Computed values

Task: estimate the DFT (PBEsol) result for tetragonal Mn2 Nb1 Ni4 Ta1 (P4/mmm, tetragonal) (superlattice with 1/1 periodicity).
Answer: theoretical energy band gap 0.0 eV

Q: What does HISS give for orthorhombic Au1 Co1 Cu1 Sn1 (Pmmm, orthorhombic)?
A: The theoretical energy band gap is 0.0 eV.

Task: estimate the r2SCAN+D3(BJ) result for rhombohedral S4 Ta1 W1 (R3m, rhombohedral) (superlattice with 1/1 periodicity).
Answer: theoretical energy band gap 0.0 eV

Q: What does DFT (r2SCAN) give for orthorhombic Al2 Ru1 (Pnma, orthorhombic)?
A: The theoretical energy band gap is 0.0 eV.
Measurements on Al2 Ru1 (Fddd) find a band gap of 0.3 eV (polycrystal, 95% dense, Arrhenius fit of resistivity above 500 K).

Task: estimate the PBEsol+DMFT result for tetragonal Al8 Co1 Fe2 Mn1 (P4/mmm, tetragonal) (superlattice with 1/1 periodicity).
Answer: theoretical energy band gap 0.0 eV

Q: What does hybrid DFT (HSE06) give for a sheet of SnZnS2 (two layers, turned 180°, S over a hollow)?
A: The theoretical energy band gap is 0.0 eV.

Task: estimate the hybrid DFT (HSE06) result for MnCuCo4Sn2 (P4/mmm) (2 + 2 superlattice) (remark: doubtful: it relaxed to a cell whose proportions differ from the given one's by over 8%).
Answer: theoretical energy band gap 0.0 eV

Q: What does hybrid DFT (HSE06) give for rhombohedral Cs1 Cu3 K1 P2 Rb1 (R-3m, rhombohedral) (superlattice with 2/2 periodicity)?
A: The theoretical energy band gap is 2.1 eV.

Q: What does hybrid DFT (HSE06) give for cubic Ag1 Au4 La1 (F-43m, cubic)?
A: The theoretical energy band gap is 0.0 eV.

Q: What does hybrid DFT (HSE06) give for GdErB3C2 (Amm2) (1 + 1 superlattice)?
A: The theoretical energy band gap is 0.0 eV.

Q: What does PBEsol+D3 give for tetragonal Ag1 Au1 (P4/nmm, tetragonal) (superlattice with 4/4 periodicity)?
A: The theoretical energy band gap is 0.0 eV.

Task: estimate the hybrid DFT (HSE06) result for a sheet of SnGeTe2 (two layers, parallel, Sn over a deeper Te).
Answer: theoretical energy band gap 0.0 eV

Task: estimate the hybrid DFT (HSE06) result for monoclinic Ba2 Ca1 Mg1 Pb2 (P21/c, monoclinic) (superlattice with 2/2 periodicity).
Answer: theoretical energy band gap 0.3 eV

Q: What does hybrid DFT (HSE06) give for trigonal Ni1 O4 Pt1 (P-3m1, trigonal) (superlattice with 3/3 periodicity)?
A: The theoretical energy band gap is 1.2 eV.

Q: What does LAK give for tetragonal ordered Si0.5Ge0.5O2 (I-4, tetragonal) (superlattice with 3/3 periodicity)?
A: The theoretical energy band gap is 5.1 eV.

Task: estimate the HSE06+D3(BJ) result for α-SnO (P4/nmm).
Answer: theoretical energy band gap 0.3 eV
Experimentally, SnO (P4/nmm) has a band gap of 0.7 eV.

Task: estimate the hybrid DFT (HSE06) result for Ag4InGa (C2/m) (2 + 2 superlattice).
Answer: theoretical energy band gap 0.0 eV

Task: estimate the HSEsol result for trigonal discandium carbide (P-3m1, trigonal).
Answer: theoretical energy band gap 0.0 eV

Task: estimate the HSE06+D3 result for an atomically thin sheet of As1 Ga1 Si1 Te1 (2L, θ = 180°, Te atop Si).
Answer: theoretical energy band gap 1.4 eV

Task: estimate the SCAN+rVV10 result for orthorhombic As1 Mg1 P1 Si1 (I212121, orthorhombic) (superlattice with 1/1 periodicity).
Answer: theoretical energy band gap 1.5 eV

Task: estimate the HSEsol result for Cs2LaReN4 (I-4).
Answer: theoretical energy band gap 2.7 eV

Q: What does HSE06+D3 give for a sheet of SiP?
A: The theoretical energy band gap is 2.2 eV.

Q: What does hybrid DFT (HSE06) give for cubic SrTiO3 (Pm-3m)?
A: The theoretical energy band gap is 3.3 eV.
Experimentally, it has a band gap of 3.2 eV (bulk).

Task: estimate the HSEsol result for trigonal Al2 Ga2 P3 Sb1 (P3m1, trigonal).
Answer: theoretical energy band gap 0.5 eV

Q: What does HSE03 give for monoclinic Cd2 Mg2 S4 Se1 Te1 Zn2 (Cm, monoclinic) (superlattice with 1/1 periodicity)?
A: The theoretical energy band gap is 1.6 eV.

Q: What does hybrid DFT (HSE06) give for monoclinic Ba1 Se2 Sr2 Te1 (Cc, monoclinic)?
A: The theoretical energy band gap is 2.7 eV.

Q: What does DFT (PBEsol) give for Zn2Sn2Ge2P2BiAs (P1) (1 + 1 superlattice)?
A: The theoretical energy band gap is 0.0 eV.

Task: estimate the HSE12s result for an atomically thin sheet of H2 S2 Sr1 (bilayer, 0° twist, H atop S).
Answer: theoretical energy band gap 4.9 eV

Task: estimate the PBE0 result for orthorhombic Au1 Cs1 Hg1 Se2 (Cmme, orthorhombic).
Answer: theoretical energy band gap 2.7 eV

Q: What does PBEsol+U give for tetragonal dysprosium orthovanadate (I41/amd, tetragonal)?
A: The theoretical energy band gap is 2.9 eV.
In the lab, it shows a band gap of 3.65 eV (powder, diffuse reflectance).

Task: estimate the hybrid DFT (HSE06) result for PbFCl-type lanthanum sulfofluoride.
Answer: theoretical energy band gap 2.4 eV
As measured, it has a band gap of 2.71 eV (powder, diffuse reflectance).

Q: What does DFT-LDA give for Mo2S2SeTe (P3m1)?
A: The theoretical energy band gap is 0.5 eV.